DFT results

PET-OMat-S (machine-learned potential) predicts that CrH2 (Fm-3m) (remark: not the ground state) has a formation energy from the elements of 0.03 eV/atom. DFT (r2SCAN) gives YAlN₂ (P4/mmm) a formation energy from the elements of -1.24 eV/atom. DFT-PBEsol gives Cd4SSeTe2 (Pm) a formation energy from the elements of -0.45 eV/atom. DFT-PBE predicts that TaN (P-62m) has a formation energy from the elements of -1.16 eV/atom. Experimentally, TaN (phase not stated) has a formation enthalpy of -58.2 kcal/mol, or -1.26 eV/atom (298 K). PET-MAD-S 1.6 (machine-learned potential) predicts that Hg3InGa2C3 (P-62m) has a formation energy from the elements of 0.67 eV/atom. AM05 gives NaGaH₄ (P4₂/nmc) a formation energy from the elements of -0.06 eV/atom. DFT-PBE predicts that Pb₃Sn₂S₂Se₃ (R3m) has a formation energy from the elements of -0.50 eV/atom. PBE+D3 predicts that In₂NP (P-6m2) has a formation energy from the elements of 0.58 eV/atom. DFT-PBEsol gives ScGa₃O₆ (Cm) a formation energy from the elements of -2.37 eV/atom. SevenNet-0 (machine-learned potential) predicts that beta′-AgZn (Pm-3m) has a formation energy from the elements of -0.05 eV/atom. Experiment gives it a formation enthalpy of -13 kJ/mol. DFT-PBE predicts that SiC (P-6m2) (remark: doubtful: it includes the strain energy of another functional's geometry) has a formation energy from the elements of 1.04 eV/atom. When SiC (phase not stated) is measured, the formation enthalpy is -65.3 kJ/mol, or -0.338 eV/atom (298 K). DFT-PBE gives RuCuGa₆ (P-6m2) (remark: doubtful: it includes the strain energy of another functional's geometry) a formation energy from the elements of -0.01 eV/atom. TPSS gives Li₅PS₄Cl₂ (Amm2) (remark: doubtful: it includes the strain energy of another functional's geometry) a formation energy from the elements of -1.26 eV/atom. DFT (LDA) gives TaWN₂ (P-3m1) (remark: doubtful: it includes the strain energy of another functional's geometry) a formation energy from the elements of -1.21 eV/atom. MACE-MPA-0 (machine-learned potential) gives InGa2AlO6 (Cm) a formation energy from the elements of -2.10 eV/atom. rSCAN gives Ba₂HfMnO₆ (P4/mmm) (remark: not the ground state; doubtful: it includes the strain energy of another functional's geometry) a formation energy from the elements of -3.02 eV/atom. DFT (LDA) gives GeSi5 (Imm2) a formation energy from the elements of 0.01 eV/atom. PET-MAD-S 1.6 (machine-learned potential) gives GeSb₂Se₂Te₂ (Imm2) a formation energy from the elements of -0.08 eV/atom. PET-MAD-S 1.6 (machine-learned potential) predicts that InBPAs (P3m1) has a formation energy from the elements of 0.03 eV/atom. DFT-PBE gives HfTiNbRuN₄ (P2/m) a formation energy from the elements of -1.15 eV/atom. PET-OMat-S (machine-learned potential) gives ScTaH₂ (Pmmm) a formation energy from the elements of -0.28 eV/atom. DFT-PBEsol gives HfVO4 (I-4m2) a formation energy from the elements of -2.85 eV/atom. LAK gives D022 TiAl₃ a formation energy from the elements of -0.43 eV/atom. In the lab, it shows a formation enthalpy of -145.2 kJ/mol, or -0.37622 eV/atom (from fcc Al and alpha-Ti). DFT-PBE predicts that cubic double perovskite Pb₂LuNbO₆ has a formation energy from the elements of -2.22 eV/atom. DFT (r2SCAN) gives MgCdZn₂Te₄ (Cm) (remark: doubtful: it includes the strain energy of another functional's geometry) a formation energy from the elements of -0.67 eV/atom. DFT-PBE gives MgFeF₄ (Cmmm) a formation energy from the elements of -2.72 eV/atom. rVV10 predicts that AlBP₂ (C2/m) has a formation energy from the elements of -0.24 eV/atom. PBE+U gives Cs₂FeCoF₆ (P-3m1) a formation energy from the elements of -2.69 eV/atom. DFT-PBEsol predicts that CoW (Pmma) has a formation energy from the elements of 0.02 eV/atom. RPBE predicts that InGa₃O₆ (Cm) (remark: doubtful: it includes the strain energy of another functional's geometry) has a formation energy from the elements of -1.54 eV/atom. DFT-PBEsol gives Hf₂VTiO₈ (Pmm2) a formation energy from the elements of -3.01 eV/atom. DFT-PBEsol predicts that Ta2Nb2ZrMoN6 (P-6) has a formation energy from the elements of -1.30 eV/atom.